First-principles data

| compound | space group | case | theory | remark | volume [A^3/atom] | experiment |
|---|---|---|---|---|---|---|
| Pd₃Zn₃Al₂ | Pmm2 | P = 9 GPa | PET-OMat-S (machine-learned potential) | - | 13.9 | - |
| CsLaCl₄ | R3̄m | P = 1.5 GPa | rSCAN | - | 31.9 | - |
| Si₃Ge₅ | Pmm2 | (100) biaxial strain, ε = +1.5% | DFT (PBEsol) | - | 22.3 | - |
| AgIn₂Sn₂ | I4mm | (001) biaxial strain, ε = -1.5% | r2SCAN meta-GGA | doubtful: this method may have relaxed the cell to another structure than the given one | 24.6 | - |
| Na3As-type Li₃P | - | (0001) biaxial strain, ε = +3% | PBE+D3 | - | 14.7 | unstrained Li3P (P63/mmc): volume = 14.63 Å³/atom (167 K, diffraction) |
| K₂BaSi₄ | Ima2 | uniaxially strained by +1.6% along [010] | DFT (PBE) | - | 31.0 | - |
| orthorhombic FeSe₂ | - | - | PET-OMat-S+D3(BJ) (machine-learned potential) | - | 16.0 | volume = 16.61 Å³/atom (diffraction) |
| wurtzite HgSe | - | - | revPBE+D3(BJ) | - | 29.4 | HgSe (F-43m): volume = 27.98 Å³/atom (diffraction) |
| cubic BaMoO₃ | - | - | DFT (PBEsol) | - | 13.0 | - |
| YKO₂ | P6₃/mmc | P = 1.5 GPa | r2SCAN meta-GGA | - | 18.4 | - |
| WMoTe4 | P-6m2 | at 1.5 GPa | r2SCAN+rVV10 | - | 24.9 | - |
| tetragonal LaOF | P4/nmm | - | DFT (PBE) | - | 16.4 | volume = 16.32 Å³/atom (diffraction) |
| TeBr₂ | P4₂/mnm | P = 4 GPa | rev-vdW-DF2 | - | 33.0 | - |
| Al2NP | P3m1 | at 10 GPa | DFT-LDA | - | 13.6 | - |
| Ga₂Al₃BN₆ | P3m1 | - | DFT (PBE) | - | 10.3 | - |
| HgZnGa₄S₈ | C2 | P = 6 GPa | DFT (PBE) | - | 19.9 | - |
| Ga₆AlSb₇ | Imm2 | (001) biaxial strain, ε = +0.5% | r2SCAN meta-GGA | - | 29.1 | - |
| Fe3PdN | Pm-3m | - | DFT (PBEsol) | - | 10.9 | - |
| Ga₅AlP₃As₃ | Pmm2 | uniaxially strained by +2% along [001] | DFT (PBEsol) | - | 21.6 | - |
| V2TaNbO8 | C2/m | -1.5% biaxial strain in the (100) plane | PET-OMat-S (machine-learned potential) | - | 11.4 | - |
| W₃Mo₅N₈ | Cm | (001) biaxial strain, ε = +1% | DFT (PBE) | - | 10.3 | - |
| SiSe2 | Pa-3 | - | DFT-LDA | - | 18.7 | SiSe2 (Ibam): volume = 28.28 Å³/atom (diffraction) |
| ScGaO₃ | R3c | (0001) biaxial strain, ε = -1% | DFT (PBE) | - | 10.9 | - |
| CdZnSn₂O₆ | R3 | - | DFT (PBE) | - | 12.7 | - |